Calculated properties

Formula & Space group & System & observed & Functional & Calculated energy gap [eV] \\
\hline
tetragonal AuMgBa2 & P4/mmm, tetragonal & - & - & DFT (r2SCAN) & 0.00 \\
tetragonal Bi2N & I41/amd, tetragonal & - & - & BEEF-vdW & 0.00 \\
tetragonal SnGeSi4 & I-4m2, tetragonal & -0.75% isotropic strain within the (001) plane & - & DFT-PBEsol & 0.20 \\
Pb3SrNb2O9 & P-3m1 & - & - & AM05 & 2.67 \\
rhombohedral tin disulfide & R-3m, rhombohedral & - & SnS2 (2H polytype, hexagonal layered, P-3m1): band gap = 2.25 eV (single crystal, 300 K, FTIR optical absorption) & r2SCAN+rVV10 & 1.37 \\
monoclinic AgBrCl & P21/m, monoclinic & uniaxially strained by +2% along [010] & - & rev-vdW-DF2 & 0.00 \\
CdSbSe3 & R-3 & - & - & r2SCAN+D4 & 0.81 \\
tetragonal SnZn2Ti3 & P4/mmm, tetragonal & lattice parameters set to Ti3Zn2Ga values & - & hybrid DFT (HSE06) & 0.00 \\